Computed values

[GGA-PBEsol] In2GaAl2P5 (Cm): a = 13.19 angstrom, lattice parameter b = 3.973 angstrom, unit-cell edge length c = 9.729 angstrom, ρ_calc = 3.804 g/cm3, mean distance to the closest neighbouring atom = 2.392 angstrom, interaxial angle β in the conventional cell = 119.5 deg
[GGA-PBEsol] TiLuN2 (P4/mmm), (1 1 0) surface plane, 8.9 Å thick: average DOS within approximately ±0.2 eV of the Fermi level = 0.229 states/eV per atom
[GGA-PBEsol] chalcopyrite AgAlSe2 (I-42d) (remark: doubtful: it includes the strain energy of another functional's geometry): formation energy = -0.56 eV per atom
[PET-MAD-S 1.6+D3(BJ) (machine-learned potential)] InGa2Al2As5 (R3m), (11-20) surface, 8.2 Å film: surface energy = 0.82 J m-2
[GGA-PBEsol] HfTiV2O8 (Cmm2), neutral V vacancy (site 2 of 2), 24-atom cell, from the pure elements: formation energy E_f = 6.56 eV
[HSE] low cristobalite (silica), (0 0 1) surface plane, 7.0 Å thick: E_vac − E_VBM = 9.32 eV [measured: SiO2 (amorphous): ionisation energy 9.4 eV]
[GGA-PBE] TiTaAl2 (P2/m), Sn substituting for Al (next to 6 Al, 2 Ta and 4 Ti), 1 in 18: average DOS within approximately ±0.4 eV of the Fermi level = 0.871 states/eV per atom
[GGA-PBE] Si2CGe (P3m1), (11-20) surface plane, 3.5 Å thick: surface energy = 0.31 J m-2
[rigid-ion Morse (force field)] Al4SiO8 (C2/m): bulk modulus = 203 GPa [measured: Al4SiO8 (mullite, Pbam): bulk modulus 167.5 GPa (single crystal, 298 K, derived from single-crystal elastic constants, resonant ultrasound spectroscopy)]
[r²SCAN+rVV10] MoSSe (P-6m2), Sb substituting for Se, under +2% of biaxial strain in the (0001) plane, 1 in 8: maximum spin magnetic moment on a single atom = 0.131 μB
[r²SCAN] YB2C2 (P4/mbm): atomic volume = 10.2 A^3/atom
[GGA-PBEsol] Hf3Si3N8 (C2): calculated energy band gap = 1.73 eV
[r²SCAN] Ca3Au3PSb2 (P-6): formation energy = -0.87 eV per atom
[PET-OMat-S (machine-learned potential)] Ag3Al (Pm-3m), neutral missing silver atom (VAg), 32-atom cell, Al-rich growth conditions: formation energy E_f = 0.57 eV
[GGA-PBE] Al8SbAs5Bi2 (I-42m): ρ_calc = 4.425 g/cm3, mean distance to the closest neighbouring atom = 2.550 angstrom, a = 5.960 angstrom, unit-cell edge length c = 23.89 angstrom, average distance from Sb to its 4 nearest neighbors = 2.660 angstrom, average distance from As to its 4 nearest neighbors = 2.521 angstrom
[LDA] B1 zirconium carbide, (1 1 0) surface plane, 6.6 Å thick: average DOS within approximately ±0.2 eV of the Fermi level = 0.267 states/eV per atom
[r²SCAN] TaNb7N8 (Fmm2), neutral N vacancy (site 3 of 3), 32-atom cell (remark: doubtful): average DOS within approximately ±0.4 eV of the Fermi level = 0.199 states/eV per atom
[SevenNet-0 (machine-learned potential)] Ga4Mn (Im-3m), neutral gallium on the manganese site (GaMn), 30-atom cell, Mn-rich growth conditions: formation energy E_f = 2.01 eV
[PBE+D4] Si2CO6 (C2), neutral interstitial hydrogen (H_i), vs. pure elements, 36 atoms/cell (remark: doubtful: it includes the strain energy of another functional's geometry): formation energy E_f = 1.95 eV
[r²SCAN] SbNbO4 (Pna21): a = 5.566 angstrom, lattice parameter b = 4.937 angstrom, unit-cell edge length c = 11.91 angstrom [measured: a = 5.557, b = 4.932, c = 11.795 Å (diffraction, on the paper's own axes)]
[WC] ordered HgSe0.5Te0.5 (P3m1), (11-20) surface plane, 9.1 Å thick: electron affinity χ = 4.40 eV
[r²SCAN] SnPb2Se2Te (Imm2), (1 0 0) surface plane, 8.7 Å thick: E_vac − E_VBM = 4.55 eV
[r²SCAN] delta-WN (P-6m2), (11-20) surface, 8.5 Å film: workfunction = 4.54 eV [measured: WN (phase not stated): work function 5 eV (capacitor top electrode material)]
[HSE] Ge2Sc2Se5 (P-3m1), isolated sheet, 1-layer: calculated energy band gap = 1.36 eV
[WC] ordered In0.2Ga0.8As (Imm2), (1 0 0) surface plane, 8.3 Å thick: electron affinity χ = 3.78 eV
[MACE-MPA-0 (machine-learned potential)] Sc2O3 (R-3c), (10-11) surface, 6.6 Å film: surface energy = 1.00 J m-2
[GGA-PBEsol] carbon, fluorine on a lattice site (FC) in a sheet, 1/32 substitution: a = 2.420 angstrom, thickness between the outermost atoms = 2.005 angstrom, mean dopant–neighbour distance over the 3 closest atoms = 2.019 angstrom, relative variation of the area per atom = -2.255 %
[GGA-PBEsol] Rh2YSi2 (I4/mmm), (1 0 0) surface plane, 6.0 Å thick: workfunction = 4.29 eV
[LDA] ordered In0.5Ga0.5N (Pmc2_1), (0 1 0) surface plane, 17.5 Å thick: electron affinity χ = 4.95 eV
[GGA-PBE] AlGaO3 (R-3), (0001) surface plane, 13.4 Å thick: surface energy = 0.90 J m-2
[PBE0@PBE] 1T-hafnium disulfide (P-3m1), isolated sheet, 2 ML: calculated energy band gap = 2.71 eV [measured: bulk HfS2 (CdI2-type layered hexagonal, P-3m1): band gap 2.01 eV (single crystal, 300 K, optical absorption)]
[GGA-PBEsol] GaIn3N3As (Cm): ρ_calc = 6.463 g/cm3, mean distance to the closest neighbouring atom = 2.142 angstrom, a = 13.67 angstrom, lattice parameter b = 3.536 angstrom, unit-cell edge length c = 6.322 angstrom, interaxial angle β in the conventional cell = 116.7 deg